DFT results

CH₄N₂Se in No. 18, at 2 GPa by PET-OMat-S+D3(BJ) (machine-learned potential) → cell volume per atom 10.2 Å³/atom
In in No. 166 by HISS+SOC → cell volume per atom 26.4 Å³/atom; vs experiment: In (I4/mmm): volume 25.49 Å³/atom (diffraction)
ZrPt₆Ag in No. 123, -1.2% (001) biaxial strain by PET-OMat-S (machine-learned potential) → cell volume per atom 16.1 Å³/atom
PF₃ in No. 40, at 2 GPa by rev-vdW-DF2 → cell volume per atom 14.5 Å³/atom
Ir₇Co in No. 139 by r2SCAN meta-GGA → cell volume per atom 13.9 Å³/atom
Cr₂NiPt₅ in No. 139 by DFT (PBEsol) → cell volume per atom 13.9 Å³/atom
LiYbAg₂Sb₂ in No. 164, +3% (0001) biaxial strain by DFT (PBEsol) → cell volume per atom 21.9 Å³/atom
Mg₂Cu₃SbO₆ in No. 167 by r2SCAN meta-GGA → cell volume per atom 11.8 Å³/atom
U3Si in I4/mcm by r2SCAN meta-GGA → cell volume per atom 18.9 Å³/atom; vs experiment: volume 19.77 Å³/atom (diffraction)
Mn₆CAs₂ in No. 162, at 10 GPa by DFT (PBEsol) → cell volume per atom 11.2 Å³/atom
PbHg₃SeTe₃ in No. 25 by PET-OMat-S+D3(BJ) (machine-learned potential) → cell volume per atom 36.5 Å³/atom
Nb₃VAs₄Te₄ in No. 5, at 2 GPa by DFT (PBEsol) → cell volume per atom 19.7 Å³/atom
GeTeF₆ in No. 148, at 5 GPa by r2SCAN meta-GGA → cell volume per atom 14.0 Å³/atom
Ru₂Rh₂Co in No. 160 by DFT (PBEsol) → cell volume per atom 12.9 Å³/atom
Ag₃PS₄ in No. 121, -3% (001) biaxial strain by PBEsol+D3 → cell volume per atom 20.2 Å³/atom; vs experiment: unstrained Ag3PS4 (Pmn21): volume 21.32 Å³/atom (diffraction)
Ni₃Au₄ in No. 139, ε_[100] = +2.4%, uniaxial by DFT (PBEsol) → cell volume per atom 14.2 Å³/atom
La₄Ti₃O₁₂ in No. 148 by r2SCAN meta-GGA → cell volume per atom 12.3 Å³/atom; vs experiment: volume 12.33 Å³/atom (diffraction)
LiH₃N₃C₃S₃Cl in No. 160 by DFT (PBEsol) → cell volume per atom 16.1 Å³/atom
MgNbNi₂ in No. 225 by AM05 → cell volume per atom 13.8 Å³/atom
MoNi₇ in No. 187 by r2SCAN meta-GGA → cell volume per atom 11.0 Å³/atom
AlPSe in No. 11 by HSE06+D3 → cell volume per atom 25.4 Å³/atom
V₃Co₇ in No. 12, -0.5% (100) biaxial strain by DFT (PBEsol) → cell volume per atom 10.5 Å³/atom
YInGaN₃ in No. 44 by PET-OMat-S (machine-learned potential) → cell volume per atom 12.6 Å³/atom
TiIrCoPt in No. 216 by DFT-LDA → cell volume per atom 13.5 Å³/atom